Formula, Symmetry, System, Theory, Remark, Mean electron mass [electron masses], experimental value
C4H2N4S4, C2/c, under an applied pressure of 1.5 GPa, HSE06+D3, doubtful: two programs disagree under rVV10, 2.53, -
CB4Cl6O, R3m, under an applied pressure of 0.5 GPa, r²SCAN+D3(BJ), -, 2.99, -
Bi2O2Se, I4/mmm, -1.6% uniaxial strain along [100], r2SCAN meta-GGA, -, 0.19, unstrained Bi2O2Se (I4/mmm): electron mass = 0.37 m_e (along c)
C23H12F3NO6S4, P-1, -, rVV10, -, 4.64, -
LiAgAlInS4, I-4, under +0.75% shear between [001] and [100], r2SCAN meta-GGA, -, 0.30, -
C2H4N2O2, P21/c, at 6 GPa, rVV10, -, 1.06, -
Al2PAs, R-3m, -, r2SCAN meta-GGA, -, 0.22, -
CsSrBi, P4/nmm, under an applied pressure of 2 GPa, PBEsol+D3(BJ), -, 0.17, -